| Compound | Space group | Case | measured | Method | Remark | Result |
|---|---|---|---|---|---|---|
| monoclinic Co4 Ni1 Si4 V3 | Pm, no. 6 | - | - | PBE | - | volume 12 Å³/atom |
| cubic Ag3 Nb1 S4 | P-43m, no. 215 | - | - | PBE | - | elastic constant C44 8.23 GPa; Poisson's ratio (Hill average) 0.279; longitudinal speed of sound in a polycrystal 3.155 km/s; transverse speed of sound in a polycrystal 1.746 km/s; elastic Debye temperature 190.3 K |
| tetragonal Ag1 Cu1 In8 Mn2 | P422, no. 89 | - | - | PBEsol | - | density of states within about 0.4 eV of the Fermi level 0.507 states/eV per atom; largest spin moment on one atom 3.231 μB |
| trigonal N2 W1 Zr1 | P-3m1, no. 164 | - | - | PBEsol | - | volume 11 Å³/atom |
| rhombohedral C2 Hf4 N3 Ti1 | R3m, no. 160 | - | - | PBE | doubtful: it includes the strain energy of another functional's geometry | formation energy -1.6 eV/atom |
| rhombohedral Al1 N2 Y1 | R-3m, no. 166 | - | - | GW (G0W0 from PBE) | - | theoretical smallest direct gap 3.033 eV |
| trigonal C1 Ge1 Si1 Sn1 | P3m1, no. 156 | - | - | MACE-MPA-0 (machine-learned potential) | - | volume 19 Å³/atom |
| Zn2STe | P-4m2 | -1% biaxial strain in the (001) plane | unstrained ZnS0.5Te0.5 (alloy): band gap = 2.36 eV | PBEsol+D3(BJ) | - | theoretical band gap 0.7 eV |
| orthorhombic Al3 Co2 Nb1 Ti2 | Pmm2, no. 25 | under uniaxial strain of -2.4% in the [100] direction | - | PET-OMat-S (machine-learned potential) | - | volume 15 Å³/atom |
| wurtzite indium nitride | P6$_{3}$mc, no. 186 | biaxial ε$_{∥}$ = -1.5%, (10-10) plane | unstrained InN (P63mc): volume = 15.39 Å³/atom (diffraction) | AM05 | - | volume 16 Å³/atom |
| tetragonal Ba2 Fe1 Mo1 Se6 | I4/m, no. 87 | under 4.5 GPa | - | LDA | doubtful | net magnetic moment 0.2 μB/atom |
| cubic Ag1 Ni2 Ti1 | Fm-3m, no. 225 | - | - | PBE | - | density of states within about 0.2 eV of the Fermi level 0.954 states/eV per atom; mean Fermi velocity 3.387 10⁵ m/s |
| hexagonal BaBr2 | P-62m | - | - | PBEsol | - | elastic constant C33 43.90 GPa; elastic constant C44 15.50 GPa |
| In3BP4 | P-43m | at 2 GPa | - | PBE | - | volume 21 Å³/atom |
| trigonal O2 S1 Sr3 | P-3m1, no. 164 | - | - | PBEsol | - | static dielectric constant 18 |
| quartz-type germania | - | - | band gap = 6.6 eV (hexagonal, quartz type) | mBJ | - | theoretical smallest direct gap 5.742 eV |
| rhombohedral C5 Mo1 V4 | R-3m, no. 166 | under 8 GPa | - | PET-OMat-S (machine-learned potential) | - | volume 9 Å³/atom |
| trigonal Co1 Ni1 Pd2 | P3m1, no. 156 | same cell size and shape as Fe$_{2}$CoNi | - | PBEsol | - | density of states within about 0.2 eV of the Fermi level 0.986 states/eV per atom; mean Fermi velocity 3.531 10⁵ m/s; spin polarisation near the Fermi level -61.36 %; largest spin moment on one atom 1.762 μB |
| cubic hafnium silicate | F-43m, no. 216 | biaxial ε$_{∥}$ = -1.6%, (001) plane | - | HSE06@PBE | - | theoretical smallest direct gap 6.352 eV |
| cubic Ir3 Pd1 | Pm-3m, no. 221 | same cell size and shape as Ni$_{3}$Pd | - | PET-OMat-S (machine-learned potential) | - | shear modulus (Hill average) 287.4 GPa; Young's modulus (Hill average) 766.3 GPa; elastic constant C11 1010 GPa; elastic constant C12 644.1 GPa; elastic constant C44 389.1 GPa; Poisson's ratio (Hill average) 0.333 |
| monoclinic Fe3 Mn2 Ni5 | P2/m, no. 10 | biaxial ε$_{∥}$ = +3%, (001) plane | - | PBE | - | longest distance from Ni to its first shell of neighbours 2.701 Å; strain normal to the (001) plane -2.576 % |
| Cu2CdZn2O5 | R3m | - | - | PBE | - | density 5.786 g/cm³; mean distance to the nearest neighbour 2.007 Å; lattice constant a 3.293 Å; lattice constant c 41.29 Å; mean distance from the Cu site to its 4 nearest neighbours 1.993 Å |
| ScSiGeNbO8 | I-4m2 | - | - | MACE-MPA-0 (machine-learned potential) | - | formation energy -2.7 eV/atom |
| trigonal Lu1 O3 Y1 | P3m1, no. 156 | - | - | PBE | - | bulk modulus 149 GPa |
| Ga3N2P | P3m1 | - | - | PBE | doubtful: it includes the strain energy of another functional's geometry | formation energy -0.2 eV/atom |
| BaPO3 | P21/c | -1.5% uniaxial strain along [100] | - | PBE | - | theoretical smallest direct gap 5.292 eV |
| Li5TaO5 | C2/m | - | - | PBEsol | without LO-TO splitting | highest zone-center phonon frequency 741 cm-1 |
| tetragonal Nb3 O9 Pb2 Sn1 | P4/mmm, no. 123 | - | - | SevenNet-l3i5 (machine-learned potential) | - | elastic constant C44 36.11 GPa; Poisson's ratio (Hill average) 0.351; longitudinal speed of sound in a polycrystal 5.652 km/s; transverse speed of sound in a polycrystal 2.707 km/s; elastic Debye temperature 377.0 K |
| trigonal Mo1 N3 Ti2 | P-3m1, no. 164 | under 4.5 GPa | - | PBEsol | - | lattice constant a 2.941 Å; lattice constant c 7.463 Å; density 6.940 g/cm³; mean distance to the nearest neighbour 2.093 Å; shortest distance from Mo to its first shell of neighbours 2.151 Å; longest distance from Mo to its first shell of neighbours 2.151 Å |
| tetragonal Br2 Cl1 Cs1 Pb1 | P4/mmm, no. 123 | - | - | SevenNet-l3i5 (machine-learned potential) | - | bulk modulus 19 GPa |
| MnS | Cmc21 | - | MnS (F-43m): volume = 21.95 Å³/atom (diffraction) | PET-OMat-S (machine-learned potential) | doubtful | volume 23 Å³/atom |
| HfWC2 | P4/mmm | - | - | PBE | doubtful | energy relative to the R-3m order 91.83 meV/atom |